Task: estimate the r²SCAN result for Al (under 4.5 GPa).
Answer: cell length a 3.932 Å, density ρ 2.949 g/cm^3, average nearest-neighbor distance ⟨d$_{NN}$⟩ 2.780 Å, shortest Al–neighbor distance in the first coordination shell 2.780 Å, maximum distance from Al to its first-shell neighbors 2.780 Å and volume strain ε$_{V}$ -4.269 %
Experiment gives Al (cubic, Fm-3m) at ambient pressure a density of 2.7 g/cm³ (293 K). Experiment gives Al (fcc, Fm-3m) at ambient pressure a = 4.05 Å (298 K, X-ray diffraction).

Task: estimate the PBE+U result for Mg$_{4}$InFeO$_{7}$ (P6$_{3}$/mmc).
Answer: cell length a 3.359 Å and unit-cell edge length c 32.75 Å

Q: What does PBE give for SrHgPBr (Pmm2)?
A: The cell length a is 4.540 Å, the b is 6.102 Å, the unit-cell edge length c is 4.608 Å, the density ρ is 5.190 g/cm^3, the average nearest-neighbor distance ⟨d$_{NN}$⟩ is 2.801 Å and the shortest Sr–neighbor distance in the first coordination shell is 3.080 Å.

Task: estimate the r²SCAN result for ScPb2NbO6 (Amm2).
Answer: cell length a 8.063 Å, b 5.841 Å, unit-cell edge length c 5.947 Å, density ρ 7.688 g/cm^3, average nearest-neighbor distance ⟨d$_{NN}$⟩ 2.033 Å and shortest O–neighbor distance in the first coordination shell 1.858 Å

Task: estimate the PBE result for YIn$_{2}$Ga$_{9}$N$_{12}$ (P1) ((010) biaxial strain, ε = -1.5%).
Answer: cell length a 6.228 Å, b 6.710 Å, unit-cell edge length c 8.411 Å, density ρ 6.071 g/cm^3, average nearest-neighbor distance ⟨d$_{NN}$⟩ 1.972 Å and shortest In–neighbor distance in the first coordination shell 2.097 Å

Task: estimate the PBE result for a two-dimensional crystal of ZnIn$_{2}$S$_{4}$.
Answer: cell length a 3.915 Å, average nearest-neighbor distance ⟨d$_{NN}$⟩ 2.436 Å, thickness d from the bottommost to the topmost atom 9.679 Å, shortest Zn–neighbor distance in the first coordination shell 2.275 Å and maximum distance from Zn to its first-shell neighbors 2.275 Å

Q: What does PBEsol give for RuCo$_{2}$Ni$_{2}$Si$_{10}$ (R3m) (under 3 GPa)?
A: The cell length a is 3.760 Å, the unit-cell edge length c is 47.38 Å, the density ρ is 5.299 g/cm^3, the average nearest-neighbor distance ⟨d$_{NN}$⟩ is 2.288 Å, the shortest Ni–neighbor distance in the first coordination shell is 2.291 Å and the maximum distance from Ni to its first-shell neighbors is 2.378 Å.

Task: estimate the PBE result for Al$_{7}$As$_{4}$Sb$_{3}$ (R3m) ((0001) biaxial strain, ε = +1%).
Answer: cell length a 4.246 Å, unit-cell edge length c 71.81 Å, density ρ 3.795 g/cm^3, average nearest-neighbor distance ⟨d$_{NN}$⟩ 2.542 Å, shortest Al–neighbor distance in the first coordination shell 2.488 Å and maximum distance from Al to its first-shell neighbors 2.686 Å

Q: What does PBEsol give for zinc-blende ZnS (F-43m)?
A: The cell length a is 5.359 Å, the density ρ is 4.206 g/cm^3 and the average nearest-neighbor distance ⟨d$_{NN}$⟩ is 2.320 Å.
When it is measured, a = 5.404 Å (sphalerite) and the density is 4.04 g/cm³ (sphalerite, CVD material).

Q: What does PBE give for Nd2MnRu4C4 (Pbam)?
A: The cell length a is 9.517 Å, the b is 9.658 Å and the unit-cell edge length c is 3.024 Å.

Q: What does PBE give for LuYAl2O6 (Imm2)?
A: The cell length a is 5.222 Å, the b is 7.473 Å, the unit-cell edge length c is 5.222 Å, the density ρ is 6.744 g/cm^3 and the average nearest-neighbor distance ⟨d$_{NN}$⟩ is 1.960 Å.

Task: estimate the PBE+D3(BJ) result for ordered InSe$_{0.75}$S$_{0.25}$ (P3m1) (P3m1 ordered phase, 17% dissimilar pairs).
Answer: cell length a 3.987 Å, unit-cell edge length c 16.41 Å, density ρ 5.352 g/cm^3 and average nearest-neighbor distance ⟨d$_{NN}$⟩ 2.624 Å

Q: What does r²SCAN give for CoPt$_{2}$RuSi$_{4}$ (Pm) (under 4.5 GPa)?
A: The cell length a is 5.403 Å, the b is 3.283 Å, the unit-cell edge length c is 6.096 Å, the density ρ is 10.18 g/cm^3, the average nearest-neighbor distance ⟨d$_{NN}$⟩ is 2.336 Å and the shortest Si–neighbor distance in the first coordination shell is 2.278 Å.

Task: estimate the PBE result for PbSb2O6 (P-31m).
Answer: cell length a 5.367 Å, unit-cell edge length c 5.468 Å, density ρ 6.655 g/cm^3, average nearest-neighbor distance ⟨d$_{NN}$⟩ 2.083 Å, shortest Sb–neighbor distance in the first coordination shell 2.018 Å and maximum distance from Sb to its first-shell neighbors 2.018 Å
When it is measured, a = 5.301, c = 5.379 Å (diffraction).

Task: estimate the PBEsol result for HfWO4 (Pc).
Answer: cell length a 5.004 Å, b 5.011 Å, unit-cell edge length c 5.284 Å, density ρ 10.94 g/cm^3, average nearest-neighbor distance ⟨d$_{NN}$⟩ 2.039 Å and lattice angle β of the conventional cell 102.5 deg

Q: What does PBE+U give for K$_{2}$CrF$_{5}$ (C2/m)?
A: The cell length a is 13.30 Å, the b is 5.773 Å, the unit-cell edge length c is 7.471 Å and the lattice angle β of the conventional cell is 117.6 deg.

Task: estimate the PBEsol result for ordered In$_{0.25}$Ga$_{0.75}$P$_{0.25}$As$_{0.75}$ (Pm).
Answer: cell length a 7.004 Å, b 4.032 Å, unit-cell edge length c 7.017 Å, density ρ 5.154 g/cm^3, average nearest-neighbor distance ⟨d$_{NN}$⟩ 2.435 Å and lattice angle β of the conventional cell 109.5 deg

Q: What does PBE give for ordered Zr$_{0.25}$Ti$_{0.75}$O$_{2}$ (C222) (-1.6% uniaxial strain parallel to [001])?
A: The cell length a is 5.485 Å, the b is 10.07 Å, the unit-cell edge length c is 5.368 Å, the density ρ is 4.061 g/cm^3, the average nearest-neighbor distance ⟨d$_{NN}$⟩ is 1.951 Å and the shortest Ti–neighbor distance in the first coordination shell is 1.923 Å.

Q: What does PBEsol give for Cu$_{4}$OCl$_{2}$ (I4/mmm) (under 9 GPa)?
A: The cell length a is 3.708 Å, the unit-cell edge length c is 13.31 Å, the density ρ is 6.190 g/cm^3, the average nearest-neighbor distance ⟨d$_{NN}$⟩ is 2.045 Å, the shortest O–neighbor distance in the first coordination shell is 1.854 Å and the maximum distance from O to its first-shell neighbors is 1.854 Å.

Task: estimate the PBEsol result for ZrWTi$_{2}$C$_{4}$ (R$\bar{3}$m) ((0001) biaxial strain, ε = -1.5%).
Answer: cell length a 3.063 Å, unit-cell edge length c 30.84 Å, density ρ 8.323 g/cm^3, average nearest-neighbor distance ⟨d$_{NN}$⟩ 2.165 Å, shortest Ti–neighbor distance in the first coordination shell 2.141 Å and maximum distance from Ti to its first-shell neighbors 2.174 Å

Q: What does PBEsol give for AgIn$_{3}$ (I4/mmm)?
A: The cell length a is 4.500 Å, the unit-cell edge length c is 8.833 Å, the density ρ is 8.397 g/cm^3, the average nearest-neighbor distance ⟨d$_{NN}$⟩ is 3.153 Å, the shortest Ag–neighbor distance in the first coordination shell is 3.153 Å and the maximum distance from Ag to its first-shell neighbors is 3.182 Å.

Task: estimate the PBEsol result for cubic ZrOS.
Answer: cell length a 5.680 Å, density ρ 5.049 g/cm^3 and average nearest-neighbor distance ⟨d$_{NN}$⟩ 2.242 Å
Measurements on ZrOS (P213) find a = 5.701 Å (single crystal, 295 K, single-crystal X-ray diffraction) and a density of 4.87 g/cm³ (cubic).

Task: estimate the PBEsol result for NbVO5 (Cm) (+2.4% biaxial strain in the (010) plane).
Answer: cell length a 12.54 Å, b 3.639 Å, density ρ 3.966 g/cm^3, average nearest-neighbor distance ⟨d$_{NN}$⟩ 1.755 Å, shortest V–neighbor distance in the first coordination shell 1.588 Å and maximum distance from V to its first-shell neighbors 2.097 Å

Task: estimate the PBEsol result for AgCuS (Cmcm).
Answer: cell length a 3.916 Å, b 6.753 Å, unit-cell edge length c 8.056 Å, density ρ 6.343 g/cm^3 and average nearest-neighbor distance ⟨d$_{NN}$⟩ 2.304 Å
Measurements on AgCuS (Cmcm) find a = 4.06, b = 6.66, c = 7.99 Å (diffraction, on the paper's own axes) and a density of 6.26 g/cm³ (stromeyerite, from X-ray cell).

Task: estimate the r²SCAN result for ordered Ga$_{1.5}$Al$_{0.5}$BN$_{3}$ (Cm).
Answer: cell length a 11.11 Å, b 2.985 Å, unit-cell edge length c 6.999 Å, density ρ 5.063 g/cm^3, average nearest-neighbor distance ⟨d$_{NN}$⟩ 1.700 Å and lattice angle β of the conventional cell 105.1 deg

Q: What does PBE give for Ge$_{3}$C (P3m1)?
A: The cell length a is 3.662 Å, the unit-cell edge length c is 12.23 Å, the density ρ is 5.375 g/cm^3, the average nearest-neighbor distance ⟨d$_{NN}$⟩ is 2.166 Å, the shortest C–neighbor distance in the first coordination shell is 2.007 Å and the maximum distance from C to its first-shell neighbors is 2.194 Å.

Q: What does r²SCAN give for InGaAlP$_{3}$ (Cm) ((100) biaxial strain, ε = -1.6%)?
A: The cell length a is 13.21 Å, the b is 3.894 Å, the unit-cell edge length c is 5.522 Å, the density ρ is 3.918 g/cm^3, the average nearest-neighbor distance ⟨d$_{NN}$⟩ is 2.379 Å and the shortest P–neighbor distance in the first coordination shell is 2.353 Å.

Task: estimate the PBEsol result for CdZnTe2 (R3m).
Answer: cell length a 4.432 Å, unit-cell edge length c 21.87 Å, density ρ 5.797 g/cm^3, average nearest-neighbor distance ⟨d$_{NN}$⟩ 2.677 Å, shortest Zn–neighbor distance in the first coordination shell 2.626 Å and maximum distance from Zn to its first-shell neighbors 2.680 Å

Q: What does PBE give for HfV$_{2}$Ni$_{9}$ (R$\bar{3}$m)?
A: The cell length a is 5.090 Å and the unit-cell edge length c is 18.87 Å.

Task: estimate the PBEsol result for ScAlTe2H2 (Pmm2) (at 8 GPa).
Answer: cell length a 3.408 Å, b 3.863 Å, unit-cell edge length c 6.729 Å, density ρ 6.169 g/cm^3, average nearest-neighbor distance ⟨d$_{NN}$⟩ 2.218 Å and shortest H–neighbor distance in the first coordination shell 1.892 Å

Q: What does PBEsol give for ScInGa$_{2}$O$_{6}$ (R3)?
A: The cell length a is 5.221 Å, the unit-cell edge length c is 13.79 Å, the density ρ is 6.051 g/cm^3, the average nearest-neighbor distance ⟨d$_{NN}$⟩ is 1.970 Å, the shortest Sc–neighbor distance in the first coordination shell is 2.065 Å and the maximum distance from Sc to its first-shell neighbors is 2.171 Å.

Q: What does r²SCAN give for Y$_{3}$Si$_{6}$N$_{11}$ (P4bm)?
A: The cell length a is 9.898 Å, the unit-cell edge length c is 4.849 Å, the density ρ is 4.120 g/cm^3, the average nearest-neighbor distance ⟨d$_{NN}$⟩ is 1.811 Å, the shortest Y–neighbor distance in the first coordination shell is 2.340 Å and the maximum distance from Y to its first-shell neighbors is 2.546 Å.